## ZnFeF4 [P2/c], temperature: 300, grain: 20
Boltzmann equation in r2SCAN+U results
remark: without scattering by spins
κl,avg (300 K, phonon BTE, r2SCAN+U): 2.70 W/(m K)
smallest principal value of the lattice thermal conductivity tensor at 300 K from the Boltzmann transport equation with r²SCAN+U: 2.53 W/(m K)
r2SCAN+U Boltzmann-transport phonon thermal conductivity anisotropy factor (highest/lowest direction) at T = 300 K: 1.12
average κ_lat (r2SCAN+U, 300 K, grain size 20 nm): 2.18 W/(m K)

## AgGaS2 [I-42d], temperature: 300
Boltzmann equation in PET-MAD, on a structure that the potential relaxed and DFT didn't results
mean lattice thermal conductivity κL at 300 K (BTE, machine learning potential): 0.992 W/(m K)
κph at 300 K along the most thermally conductive direction, from the BTE using a machine learning potential (MLP): 1.05 W/(m K)
phonon thermal conductivity κph in the direction where it is lowest, from the Boltzmann equation with an ML potential at 300 K: 0.88 W/(m K)
max/min LTC anisotropy at 300 K (MLIP-BTE): 1.18
κL,avg (300 K, isotopically pure, BTE, MLIP): 1.00 W/(m K)
mean frequency-normalised phonon linewidth at 300 K from MLIP-based Boltzmann transport: 4.06 %
experiment: thermal conductivity 1.4 W/(m K) (chalcopyrite)

## K2NiF4-type AlNdCaO₄ [I4mm], (110) surface plane
r2SCAN results
surface formation energy: 1.47 J/m²

## monoclinic GaIn₂Cu₃S₆ [C2]
HSE06 results
theoretical minimum direct band gap: 1.55 eV
density: 4.57 g/cm3
energy above the convex hull of competing phases: 4 meV per atom

## rhombohedral WMnMg₂O₆ [R3]
r2SCAN+U results
theoretical Kane parameter Ep for the transition across the lowest direct bandgap: 0.07 eV
theoretical absorption onset offset E_onset − Eg: 0.07 eV
birefringence Δn at 589 nm: 0.081
RI at 589 nm: 2.29

## CdGaAsS [R3m], temperature: 300, mass of: Cd, mass: 200.6
Boltzmann equation in r2SCAN, with Cd's mass set to 200.6 results
off-diagonal share of the phonon thermal conductivity at 300 K from r2SCAN Boltzmann transport with one atomic species assigned a different mass: 0.00 %
r2SCAN BTE 4ph share of heat-carrying phonon scattering at T = 300 K with mass substitution on one element: 16.0 %
mean free path above which phonons carry half of the heat at 300 K (Boltzmann transport equation, r²SCAN, altered mass for one element): 84.9 nm
BTE-calculated LTC along the a axis at 300 K using r2SCAN with one element assigned a different mass: 13.53 W/(m K)
b-direction κph at 300 K from the Peierls–Boltzmann equation at the r²SCAN level, with one element assigned a different atomic mass: 13.53 W/(m K)
κL along c at 300 K (r2SCAN BTE, mass of one atomic species changed): 9.73 W/(m K)

## orthorhombic Mg₃Cs₂Te₄ [Ibam]
r2SCANh results
theoretical band gap: 3.61 eV

## CaYO(BO3) [Pnma], temperature: 300
Boltzmann equation in PET-MAD, on a structure that the potential relaxed and DFT didn't results
relative coherence contribution to the lattice thermal conductivity at 300 K (BTE, machine-learned potential): 9.56 %
relative contribution of four-phonon processes to the scattering of heat-carrying modes at 300 K, from the Boltzmann transport equation with a machine-learned potential: 11.2 %
MLIP-BTE mean free path Λ50 at 50% thermal conductivity accumulation at 300 K: 16.2 nm
aa component of the lattice thermal conductivity tensor at 300 K (phonon Boltzmann equation, ML interatomic potential): 3.19 W/(m K)
b-axis lattice thermal conductivity at 300 K (machine-learned interatomic potential, phonon BTE): 6.63 W/(m K)
lattice contribution to the c-axis thermal conductivity at 300 K from Boltzmann transport theory with a machine learning potential (MLP): 2.91 W/(m K)

## orthorhombic Sc₄P₃S [Cmmm]
r2SCAN+rVV10 results
spectral width of the hyperbolic region: 0.00 eV
C* (CIE L*C*h): 4
CIE 1976 lightness (L*): 66
CIELAB red–green component: -2
CIELAB yellow-blue coordinate b*: -3
minimum plasma energy over polarizations: 4.11 eV

## Cr3(PO4)2 [P21/c]
r2SCAN+U results
remark: without scattering by spins
a-axis lattice thermal conductivity κ_lat at 300 K (r2SCAN+U, phonon BTE): 5.36 W/(m K)
b-axis lattice thermal conductivity κl at T = 300 K from Boltzmann transport theory at the r²SCAN+U level: 5.35 W/(m K)
c-axis lattice thermal conductivity at 300 K from the Boltzmann transport equation with r2SCAN+U: 6.52 W/(m K)
largest principal value of the r2SCAN+U BTE lattice thermal conductivity tensor at 300 K: 7.40 W/(m K)
r2SCAN+U BTE mean phonon thermal conductivity at 300 K neglecting phonon-isotope scattering: 6.06 W/(m K)

## rhombohedral AlCdSbTe [R3m]
AMSET without the carriers' screening of phonons (r2SCAN's bands fitted to HSE06's, with spin-orbit coupling) results
Fröhlich scattering fraction for holes in the impurity-free crystal at 600 K: 92 %
AMSET p-type PF_best/PF_worst at 600 K and the optimal doping for the best axis: 1.3
maximum p-type power factor along the best axis at 600 K from AMSET: 17.4 μW/(cm K²)
p-type conductivity at p = 10¹⁹ cm⁻³ and 600 K (AMSET): 66 S/cm
μh (p = 10¹⁹ cm⁻³, 600 K, AMSET): 41 cm²/Vs

## tetragonal In₂TeS₄ [I4/m], gap: own
MPB, on r2SCAN results
minimum wavelength for anomalous GVD in a waveguide: 843 nm

## tetragonal Pd₇MnGe₂ [I4/mmm]
r2SCAN results
theoretical band gap: 0.00 eV

## trigonal La₃N₂S [P-3m1]
isotropic Eliashberg theory in r2SCAN results
isotropic Eliashberg Tc (r2SCAN, SOC-corrected where applicable): 0.0 K

## rhombohedral Sn₂Ni₂TiSc [R3m]
the Boltzmann equation for a metal (on r2SCAN's electron-phonon coupling, with PBEsol's spin-orbit correction) results
electron λ_mfp (300 K, r2SCAN, any SOC correction applied): 5.3 nm
r2SCAN electron-phonon resistivity at 300 K, SOC-corrected where applicable: 50.38 uOhm cm
ρ(300 K) for 8 nm × 8 nm wire (r2SCAN, SOC-corrected where applicable): 64.5 uOhm cm
Drude relaxation time at 300 K (r2SCAN, with any spin-orbit correction): 14.9 fs
ratio of the largest to the smallest principal resistivity: 1.61
electron-phonon resistivity at 300 K along the direction of highest conductivity: 44.02 uOhm cm

## orthorhombic ZnBe₂Zr₂ [Cmmm]
r2SCAN results
electron-phonon resistivity at 300 K along the direction of highest conductivity: 26.43 uOhm cm

## orthorhombic MnCrSc [Amm2]
r2SCAN results
current spin polarisation (positive for majority spin): 0.00 %
minimum directional plasma frequency: 1.01 eV
maximum directional plasma frequency ωp,max: 1.11 eV
bulk resistivity times mean free path, ρ0λ: 48.7 10⁻¹⁶ Ω m²
ρ × λ (best axis): 46.7 10⁻¹⁶ Ω m²
resistivity × electron MFP, worst axis: 51.9 10⁻¹⁶ Ω m²

## orthorhombic Sb₅Se [Imm2]
r2SCAN+rVV10 results
density: 6.56 g/cm3
energy above the convex hull of competing phases: 96 meV per atom
energy of cohesion: 2.76 eV per atom
total DOS at the Fermi energy: 0.50 per eV per atom

## RaGa2O4 [P63], (10-10) surface
r2SCAN results
remark: perhaps lowered by a distortion
surface formation energy: 1.25 J/m²

## MgHg3S4 [P-43m]
r2SCAN+rVV10 results
theoretical minimum direct band gap: 0.76 eV

## monoclinic HgAg₂SiTeS₃ [Cm]
r2SCAN results
formation energy per atom: -0.34 eV per atom

## hexagonal Co₃Si [P6₃/mmc]
r2SCAN results
formation energy per atom: -0.14 eV per atom

## Sc11Se12 [Cmmm]
r2SCAN results
magnetic moment per atom: 0.00 μB per atom

## tetragonal ZnSb₂O₄ [P4₂/mbc]
G0W0 from r2SCAN (with r2SCAN's spin-orbit coupling added) results
minimum vertical band gap from one-shot GW with spin-orbit coupling: 4.34 eV
theoretical difference between the direct and fundamental band gaps (G0W0+SOC): 0.00 eV

## tetragonal BiGa₂As [I-42d]
r2SCAN+rVV10 results
bulk modulus B: 57 GPa

## cubic In₃RuY₄ [Im-3m]
r2SCAN results
bulk modulus B: 76 GPa

## monoclinic NiLi₂O₂F [C2/m]
r2SCAN+U results
mean free path at which the normalized cumulative κph reaches 0.5 at 300 K in r²SCAN+U BTE calculations: 8.0 nm
four-phonon contribution to the total scattering rate of heat-carrying phonons at 300 K (BTE, r2SCAN+U): 19.7 %
fraction of bulk lattice thermal conductivity retained at a grain size of 50 nm (300 K, r2SCAN+U): 78 %

## Y2Mo3Si4 [P21/c], (110) surface
r2SCAN results
surface formation energy: 1.97 J/m²

## Ba2AuInO4 [P4/mmm]
r2SCAN results
magnetic moment per atom: 0.00 μB per atom

## hexagonal Co₃Ta₂Si [P6₃/mmc], (11-21) surface plane
r2SCAN results
surface formation energy: 2.88 J/m²

## 1:2 ordered perovskite Nb₂CaBa₃O₉
r2SCANh results
formation energy per atom: -3.26 eV per atom

## cubic SrTiO3 [Pm-3m]
r2SCAN+rVV10 results
atomic volume: 11.8 Å³/atom
experiment: volume 11.85 Å³/atom (diffraction)